{"formula": "Cd2ZnTe3", "sg": "I-4m2", "xc": "PET-OMat-S (machine-learned potential)", "heat of formation [eV per atom]": -0.46}
{"formula": "Pt₃S₃TeSe₂", "case": "nanosheet", "xc": "PET-OMAD-S (machine-learned potential)", "heat of formation [eV per atom]": -0.34}
{"formula": "Li₅Mg", "sg": "No. 189", "xc": "r2SCAN meta-GGA", "remark": "doubtful: it includes the strain energy of another functional's geometry", "heat of formation [eV per atom]": -0.01}
{"formula": "K₄AgAuSbAs", "sg": "No. 8", "xc": "vdW-DF-C09", "heat of formation [eV per atom]": -0.46}
{"formula": "HfZrH₄", "sg": "No. 12", "xc": "PET-OMat-S (machine-learned potential)", "heat of formation [eV per atom]": -0.55}
{"formula": "AgInCuSn", "sg": "No. 31", "xc": "PBEsol+D3(BJ)", "remark": "doubtful: it includes the strain energy of another functional's geometry", "heat of formation [eV per atom]": 0.09}
{"formula": "Pt₂PBr", "sg": "No. 160", "xc": "PET-OMAD-S (machine-learned potential)", "remark": "doubtful: it includes the strain energy of another functional's geometry", "heat of formation [eV per atom]": -0.22}
{"formula": "FeTeS", "sg": "No. 31", "xc": "DFT (PBEsol)", "heat of formation [eV per atom]": -0.42}
{"formula": "Ti3Mo3Co7", "sg": "R3m", "xc": "DFT-LDA", "remark": "doubtful: it includes the strain energy of another functional's geometry", "heat of formation [eV per atom]": -0.26}
{"formula": "NaLiTaNbO₆", "sg": "No. 146", "xc": "DFT-LDA", "remark": "doubtful: it includes the strain energy of another functional's geometry", "heat of formation [eV per atom]": -2.90}
{"formula": "TiMoCoAu", "sg": "No. 99", "xc": "SevenNet-l3i5 (machine-learned potential)", "heat of formation [eV per atom]": -0.14}
{"formula": "Ba2CuO3", "sg": "Immm", "xc": "SevenNet-l3i5 (machine-learned potential)", "heat of formation [eV per atom]": -1.96}
{"formula": "Sn₃Si₄Ge", "sg": "No. 8", "xc": "PET-MAD-S 1.6 (machine-learned potential)", "heat of formation [eV per atom]": 0.20}
{"formula": "HfTiSi₄", "sg": "No. 38", "xc": "DFT (PBEsol)", "heat of formation [eV per atom]": -0.66}
{"formula": "Al₄Te₂SeS", "case": "nanosheet", "xc": "PET-OMAD-S+D3(BJ) (machine-learned potential)", "heat of formation [eV per atom]": -0.34}
{"formula": "ZnGeSb2", "sg": "P-4m2", "xc": "PET-OMAD-S (machine-learned potential)", "remark": "doubtful: it includes the strain energy of another functional's geometry", "heat of formation [eV per atom]": 0.15}
{"formula": "h-ScMnO₃", "xc": "DFT-LDA", "remark": "doubtful: it includes the strain energy of another functional's geometry", "heat of formation [eV per atom]": -3.00}
{"formula": "Ta₅MoC₆", "sg": "No. 12", "xc": "DFT (PBEsol)", "heat of formation [eV per atom]": -0.56}
{"formula": "Si₆GeC₅", "sg": "No. 6", "xc": "PW91", "remark": "doubtful: it includes the strain energy of another functional's geometry", "heat of formation [eV per atom]": 0.34}
{"formula": "Hg₇SeSTe₅", "sg": "No. 8", "xc": "SCAN", "remark": "doubtful: it includes the strain energy of another functional's geometry", "heat of formation [eV per atom]": -0.16}
{"formula": "eta-Zr₄Pd₂O", "xc": "DFT (PBE)", "remark": "doubtful: it includes the strain energy of another functional's geometry", "heat of formation [eV per atom]": -1.16}
{"formula": "SrCaN", "sg": "No. 10", "xc": "DFT (PBEsol)", "heat of formation [eV per atom]": -0.74}
{"formula": "Bi₃SbTe₆", "sg": "No. 8", "xc": "PBE+D3(BJ)", "heat of formation [eV per atom]": -0.20}
{"formula": "TiWAlC", "sg": "No. 164", "xc": "MS2", "remark": "doubtful: it includes the strain energy of another functional's geometry", "heat of formation [eV per atom]": -0.36}
{"formula": "wurtzite gallium phosphide", "sg": "No. 186", "xc": "SevenNet-l3i5 (machine-learned potential)", "heat of formation [eV per atom]": -0.41, "experimental value": "GaP (F-43m): formation enthalpy = -100 kJ/mol (298 K, thermochemical tables)"}
{"formula": "In₉Al₂GaAs₁₂", "sg": "No. 8", "xc": "MACE-MPA-0 (machine-learned potential)", "heat of formation [eV per atom]": -0.27}
{"formula": "Sn3Ag4In5", "sg": "Cm", "xc": "DFT (PBEsol)", "heat of formation [eV per atom]": -0.05}
{"formula": "LaRh₂As₂", "sg": "No. 129", "xc": "PET-OMat-S (machine-learned potential)", "heat of formation [eV per atom]": -0.97}
{"formula": "W₃MoO₁₂", "sg": "No. 99", "xc": "DFT (PBE)", "heat of formation [eV per atom]": -2.08}
{"formula": "Hf₂TaC₃", "sg": "No. 71", "xc": "DFT (PBEsol)", "heat of formation [eV per atom]": -0.92}
{"formula": "Ti₃GeO₈", "sg": "No. 71", "xc": "LAK", "remark": "doubtful: it includes the strain energy of another functional's geometry", "heat of formation [eV per atom]": -3.00}
{"formula": "Co2NiPt2CuAl6", "sg": "Pmm2", "xc": "DFT (PBE)", "remark": "doubtful: it includes the strain energy of another functional's geometry", "heat of formation [eV per atom]": -0.62}